DFT results

Crystal & Space group & System & Functional & Remark & Result & lab value \\
\hline
Ir-Zn-In compound IrZnIn$_{2}$ & P6$_{3}$/mmc & - & r²SCAN & - & E$_{f}$ -0.2 eV/atom & - \\
In$_{2}$SbTe & P4/mmm & - & PBEsol & without LO-TO splitting & highest optical phonon frequency at Γ 139 cm⁻¹ & - \\
Sr-Ir-Cu-Ga compound Sr$_{2}$IrCu$_{3}$Ga$_{4}$ & P$\bar{4}$m2 & neutral Cu$_{\mathrm{Ga}}$ (site 3 of 3), 30-atom host supercell & r²SCAN & - & density of states within about 0.4 eV of the Fermi energy 0.461 states/eV per atom & - \\
Ru6NiCu2Al5 & P4mm & Fe substituting for Ru (site 3 of 6), 8.33% Fe & r²SCAN & doubtful: the cells may be in different spin or electronic states, so their differences needn't come from the stated change & avg. dopant–NN distance (8 neighbors) 2.571 Å; change in average atomic volume 0.151 % & - \\
Zr-Ir-Ga compound Zr$_{4}$IrGa & I422 & - & r²SCAN+SOC & - & density of states within about 0.4 eV of the Fermi energy 0.995 states/eV per atom & - \\
paratellurite (tellurium(IV) oxide) & - & - & r²SCAN+rVV10 & - & theoretical largest E$_{g}$ near the Fermi energy 3.408 eV; theoretical HOMO-LUMO energy gap ΔE$_{HL}$ 3.408 eV & optical gap 3.69 eV (from a Tauc plot for an indirect gap, at room temperature, by diffuse reflectance, on a powder) \\
chalcopyrite copper aluminium ditelluride & - & Re$_{\mathrm{Al}}$, 1 out of 8 & HSE06 & - & theoretical largest E$_{g}$ near the Fermi energy 1.136 eV; theoretical HOMO-LUMO energy gap ΔE$_{HL}$ 1.136 eV & undoped CuAlTe2 (I-42d): band gap 2.06 eV \\
Y-Ir-Ni compound Y$_{2}$IrNi & P2$_{1}$/m & (100) slab, 5.2 Å thin film & optPBE-vdW & - & density of states within about 0.2 eV of the Fermi energy 0.743 states/eV per atom & - \\
ZrSnPtS6 & P3m1 & P substituting for S (site 2 of 6), 1 in 24 & HSE06+D3(BJ) & - & theoretical largest E$_{g}$ near the Fermi energy 0.654 eV; theoretical HOMO-LUMO energy gap ΔE$_{HL}$ 0.000 eV & - \\
sodium lanthanum titanate & R3 & neutral V$_{\mathrm{Ti}}$ (site 2 of 2), 40 atoms per supercell, pure elements as reference & PBEsol & - & ΔE$_{f}$ 15.1 eV & - \\
GdCo2B2C & I4/mmm & - & PBEsol & - & volume 11 Å³/atom & - \\
CuBiO$_{3}$ (copper bismuth oxide) & P2$_{1}$/c & (001) slab, 8.4 Å thin film & PBEsol & - & E$_{surf}$ 0.4 J/m2 & - \\
Fe-Pt-Cu compound FePt$_{3}$Cu$_{2}$ & Cmmm & (010) slab, 5.8 Å thin film & EAM (force field) & - & E$_{surf}$ 2.6 J/m2 & - \\
Ti$_{4}$SiC$_{2}$ & Cmcm & - & HSE06 & - & theoretical band gap 0.0 eV & - \\
Ra2LuMoO6 & Fm-3m & (110) surface, 8.9 Å film & r²SCAN & - & average nearest-neighbour interatomic distance 2.147 Å; height difference between the highest and lowest nuclei in the film 8.444 Å; shortest nearest-neighbor distance 1.776 Å & - \\
BaSr$_{3}$Au$_{2}$O (barium strontium gold oxide) & Immm & - & r²SCAN & - & average distance from Sr to its 2 nearest neighbors 2.826 Å & - \\
RbSrCl2Br & P4/mbm, tetragonal & (101) slab, 9.4 Å thick film & rev-vdW-DF2 & - & electron affinity (EA) 2.8 eV & - \\
ScAgCuAl & F-43m & neutral Al vacancy, 32-atom cell, from the pure elements & vdW-DF-cx & doubtful: it includes the strain energy of another functional's geometry & ΔE$_{f}$ 2.9 eV & - \\
MoCu$_{3}$Se$_{4}$ (molybdenum copper selenide) & P$\bar{4}$3m & neutral Cu$_{\mathrm{Se}}$, 32 atoms per supercell, pure elements as reference & vdW-DF-cx & doubtful: it includes the strain energy of another functional's geometry & ΔE$_{f}$ 3.1 eV & - \\
LaAuAsH & P3m1 & - & PBEsol & - & theoretical band gap 0.2 eV & - \\
SrTiVO$_{5}$ (strontium titanium vanadium oxide) & C2/c & neutral Ti$_{\mathrm{V}}$, 32-atom host supercell & PBEsol & doubtful: differences from other cells or methods may come from unequal k-meshes, smearings or other settings & maximum spin magnetic moment on a single atom 0.504 μ_B & - \\
Sc-Ru-Zn-Ga compound Sc$_{4}$RuZnGa$_{2}$ & R$\bar{3}$m & (10$\bar{1}$0) slab, 5.3 Å thin film & PBEsol & - & E$_{surf}$ 1.7 J/m2 & - \\
MoMnNi14 & P4/mmm & neutral Mn-on-Ni antisite (site 5 of 5), 32-atom cell & r²SCAN & - & density of states within about 0.4 eV of the Fermi energy 0.956 states/eV per atom; spin polarization ratio near the Fermi energy -46.97 %; total spin moment per cell 25.78 μ_B; maximum spin magnetic moment on a single atom 3.758 μ_B & - \\
Hf$_{2}$Ti$_{3}$Ge$_{4}$ (hafnium titanium germanide) & P2$_{1}$/c & - & r²SCAN & - & density of states within about 0.4 eV of the Fermi energy 0.572 states/eV per atom & - \\
Pd-Au-Ag compound PdAuAg & C2 & (100) slab, 9.2 Å thin film & BEEF-vdW & doubtful: it includes the strain energy of another functional's geometry & E$_{surf}$ 0.9 J/m2 & - \\
LaPt6Ga4 & P-6m2 & Li substituting for Ga (9-fold site), 1 in 12 & MS-PBEl & doubtful: it includes the strain energy of another functional's geometry & energy of substitution 0.5 eV & - \\
NaAgF$_{2}$ (sodium silver fluoride) & R$\bar{3}$m & Mg$_{\mathrm{Na}}$, 1 out of 7 & r²SCAN & - & energy of substitution -1.8 eV & - \\
YAlGeO$_{5}$ & Pbam & Si$_{\mathrm{Ge}}$, 1 out of 4 & BEEF-vdW & doubtful: it includes the strain energy of another functional's geometry & energy of substitution -2.9 eV & - \\
Ag7Cu & P4/mmm & neutral B interstitial, 32-atom cell, Cu-rich & MACE-MPA-0 (machine-learned potential) & - & ΔE$_{f}$ 1.5 eV & - \\
LuB$_{2}$C$_{2}$ & P4/mbm & N$_{\mathrm{C}}$, with 25% nitrogen & r²SCAN & - & density of states within about 0.4 eV of the Fermi energy 0.166 states/eV per atom & - \\
Fe-Pd-Ni compound FePdNi$_{6}$ & P$\bar{6}$m2 & neutral V$_{\mathrm{Ni}}$ (site 2 of 2), 24-atom host supercell & HISS & - & maximum spin magnetic moment on a single atom 3.392 μ_B & - \\
MoSn2 & I4/mcm & Al substituting for Sn, 1 in 16 & LDA & - & energy of substitution 0.2 eV & - \\